Crystal & Symmetry & Method & Remark & Volume [Å^3/atom] & lab value \\
\hline
CuCd$_{2}$GaTeS$_{3}$ & Cm & PBEsol & - & 23 & - \\
Hf$_{2}$RuGe$_{2}$ & P4/mbm & PBEsol & - & 17 & - \\
In$_{4}$Ga$_{2}$SbP$_{5}$ & C2/m & PET-OMat-S (machine-learned potential) & - & 21 & - \\
Y$_{4}$RuCu$_{2}$Zn & R$\bar{3}$m & PBEsol & - & 20 & - \\
LaAgGa2In & F222 & optPBE-vdW & - & 23 & - \\
Sc$_{6}$Co$_{3}$As$_{2}$P & C2 & PBEsol & - & 17 & - \\
La$_{3}$ZnIn$_{2}$ & P$\bar{3}$m1 & PET-MAD-S 1.6 (machine-learned potential) & - & 29 & - \\
U$_{2}$CoPtSn & Pmc2$_{1}$ & MS0 & doubtful & 19 & - \\
ordered Mg$_{0.2}$Zn$_{0.8}$Pt & P4/mmm & r2SCAN & - & 14 & - \\
CsKCa2Bi2 & P4mm & LDA & - & 40 & - \\
Ti$_{6}$C$_{3}$O$_{2}$ & C2/m & HSE06 & - & 11 & - \\
MgCd3Te4 & P-43m & PBEsol+D3(BJ) & - & 33 & - \\
YHf2Zr3N6 & C2/m & SevenNet-l3i5 (machine-learned potential) & - & 12 & - \\
Ca$_{2}$MoO$_{5}$ & I4mm & r²SCAN+rVV10 & - & 16 & - \\
Sc$_{6}$NiPt$_{3}$Cu$_{6}$ & P$\bar{6}$ & PET-OMat-S (machine-learned potential) & - & 17 & - \\
Mn2Pd3Ag5Au & Cm & PBEsol & - & 16 & - \\
ordered Zn$_{0.5}$Cd$_{0.25}$Hg$_{0.25}$As$_{2}$ & C222 & PBEsol & - & 23 & - \\
1T-platinum(IV) sulfide & - & GFN1-xTB (tight binding) & - & 16 & volume 18.26 Å³/atom (diffraction) \\
ordered Ba$_{0.5}$Ca$_{0.5}$Te & P4/mmm & HSE06 & - & 39 & - \\
Cd$_{2}$HgTe$_{3}$ & Imm2 & HSE06 & - & 35 & - \\
ordered Mg$_{0.5}$Zn$_{0.5}$InSiN$_{3}$ & P1 & PET-MAD-S 1.6 (machine-learned potential) & - & 12 & - \\
BiGaTeO6 & P312 & SevenNet-l3i5 (machine-learned potential) & - & 13 & - \\
RuCo$_{2}$PtAl$_{4}$ & P4/mmm & LDA & - & 12 & - \\
La$_{2}$Ni$_{2}$In & P4/mbm & MACE-MPA-0 (machine-learned potential) & - & 23 & - \\
As$_{3}$Se$_{4}$ & C2/m & rVV10 & - & 25 & - \\
TiTaAl & P6$_{3}$/mmc & r²SCAN+rVV10 & - & 16 & - \\
Ni$_{6}$Au$_{2}$Sn$_{4}$BiSb & P1 & r2SCAN & - & 18 & - \\
calcium polonide & Fm$\bar{3}$m & PBEsol & - & 34 & - \\
Ca$_{3}$Nb$_{3}$Ir$_{6}$AlZn$_{2}$ & F222 & MACE-MPA-0 (machine-learned potential) & - & 19 & - \\
Y$_{2}$VAsO$_{8}$ & I$\bar{4}$m2 & WC & - & 13 & - \\
YHfNi2Al4 & Amm2 & PET-OMat-S (machine-learned potential) & - & 17 & - \\
HfScMn4Al8 & P4/mmm & rVV10 & - & 15 & - \\